Calculated properties

orthorhombic IrSe2 (Pnma, orthorhombic) by r2SCAN => lattice parameter a 21.156 angstrom, b 3.764 angstrom, c-axis lattice parameter 5.983 angstrom; vs experiment: a = 20.94, b = 3.74, c = 5.93 Å (diffraction, on the paper's own axes)
spinel CuV2S4 by revPBE+D3 (remark: in its own antiferromagnetic order) => total magnetic moment per atom 0.00 μB/atom
kesterite-type Cu2ZnGeSe4 by vdW-DF3-opt2 => lattice parameter a 5.627 angstrom, c-axis lattice parameter 11.158 angstrom; vs experiment: a = 5.61 Å (X-ray diffraction)
cubic BaSnO3, at the r2SCAN geometry by HLE17 => calculated band gap Eg 1.10 eV; vs experiment: band gap = 3.1 eV (perovskite)